DFT results

Within PET-OMat-S (machine-learned potential), Ga2NP (space group P3m1, #156) is found to have a cell volume per atom of 16.1 A^3/atom.
Within GGA-PBEsol, ilmenite-type manganese metagermanate (space group R-3, #148) (uniaxial [0001] strain of -3.6%) is found to have a magnetic moment per atom of 0.00 Bohr magnetons per atom.
In the lab, unstrained CuH (P63mc) shows a volume of 8.36 Å³/atom (diffraction). wurtzite copper(I) hydride ((10-10) biaxial strain, ε = +2%) was studied in LDA, where its cell volume per atom equals 7.6 A^3/atom.
Within MACE-MPA-0 (machine-learned potential), TaSbS5 (space group Cmcm, #63) is found to have an E_f of -0.10 eV atom⁻¹.
Within GGA-PBEsol, K4AlTaCl12 (space group R-3m) is found to have a cell volume per atom of 26.4 A^3/atom.
In experiments on Ag3BO3 (R-3c), the volume is 13.59 Å³/atom (diffraction). Ag3BO3 (space group R-3c) was studied in PET-OMAD-S (machine-learned potential) (remark: doubtful: it relaxed to a cell whose proportions differ from the given one's by over 8%), where its cell volume per atom equals 13.1 A^3/atom.
Within MACE-MPA-0 (machine-learned potential), Fe3CoNi8 (space group P2/m, #10) (uniaxial [001] strain of +1.5%) is found to have a cell volume per atom of 11.2 A^3/atom.
When unstrained PbTiO3 (macedonite, tetragonal, P4mm) is measured, the density is 7.82 g/cm³ (natural mineral). When unstrained PbTiO3 (tetragonal perovskite, P4mm) is measured, a = 3.902, c = 4.143 Å. Within GGA-PBEsol, tetragonal PTO ((110) biaxial strain, ε = -1.5%) is found to have a length of lattice vector a of 3.863 Å, a density of 8.168 g/cm^3, an average nearest-neighbor distance of 2.001 Å, a shortest bond length from Pb to its first coordination sphere of 2.518 Å, a longest Pb–X distance (X = first-shell neighbor) of 2.794 Å and a strain perpendicular to the (110) plane of 0.865 %.